| Formula | Space group | System | Theory | Remark | Result | expt. |
|---|---|---|---|---|---|---|
| trigonal InGaAlP3 | P3m1, #156 | - | GFN1-xTB (tight binding) | - | c44 29.09 GPa; VRH Poisson's ratio 0.298; empirical-model Hv 4.972 GPa; polycrystalline longitudinal elastic wave velocity v_l 5.619 km/s; S-wave velocity of the polycrystalline material 3.012 km/s; Debye temperature Θ_D from the average sound velocity 351.0 K | - |
| rock-salt TiN | Fm-3m | - | PBEsol | - | density of states within about 0.2 eV of the Fermi energy 0.403 states/eV per atom; average Fermi velocity 7.327 10⁵ m/s; Voigt–Reuss–Hill shear modulus 199.4 GPa; Young's modulus E in the Hill approximation 489.9 GPa; c11 640.2 GPa; c12 131.1 GPa | shear modulus = 192 GPa (cubic), Young's modulus = 440 GPa, C11 = 631 GPa (cubic), C12 = 171 GPa (cubic) |
| In2PBi | R3m | - | PET-OMAD-S (machine-learned potential) | - | average volume per atom 31 Å³ per atom | - |
| WNbTe4 | - | sheet | r2SCAN | - | nearest-neighbor distance averaged over all atoms 2.777 Å; distance between the outermost atomic planes 4.253 Å; a-axis lattice constant 3.377 Å; b 6.552 Å; mean Nb-site bond distance (CN = 8) 2.863 Å | - |
| trigonal NiCoS2 | P-3m1, #164 | - | MACE-MPA-0 (machine-learned potential) | - | bulk modulus 115 GPa | - |
| tetragonal SrAl2Te4 | I422, #97 | constrained to the BaAl2Te4 lattice | PBEsol | - | nearest-neighbor distance averaged over all atoms 2.774 Å; mean Sr-site bond distance (CN = 8) 3.547 Å | - |
| cubic IrSi | Pm-3m, #221 | - | PW91 | - | average volume per atom 14 Å³ per atom | IrSi (Pnma): volume = 13.99 Å³/atom (diffraction) |
| orthorhombic K2OsCl3Br3 | Fmm2, #42 | - | PBE | doubtful: it includes the strain energy of another functional's geometry | E_form -1.1 eV per atom | - |